L21 NbCo2Al / PBEsol / average DOS within approximately ±0.4 eV of the Fermi level: 0.528 states/eV per atom / spin polarisation in the vicinity of the Fermi level: 13.50 % / maximum site-projected spin moment: 0.993 μ_B; vs experiment: ordered moment 0.67 μB (for Co)
NiSeO4 (space group Cmcm), Te substituting for Se, 1 in 6 / PBEsol (remark: doubtful: two programs disagree under PBEsol) / substitution energy E_sub: -0.3 eV
TaIr (space group #51), As_Ir (site 1 of 2), substitution level 1/12 / PBEsol / average DOS within approximately ±0.4 eV of the Fermi level: 0.718 states/eV per atom
Hf8Co4Sn3Sb (space group Cm) / PET-OMat-S (machine-learned potential) / modulus of rigidity (Hill average): 39.43 GPa / Hill Young's modulus E_H: 105.9 GPa / max. Γ phonon freq. (computed cell): 240.7 cm⁻¹ / alloy formation enthalpy from the P21/m parent compounds Hf2CoSn and Hf2CoSb: 3.346 meV/atom / Poisson's ratio (Voigt–Reuss–Hill average): 0.343 / speed of sound (longitudinal, polycrystalline): 3.814 km s⁻¹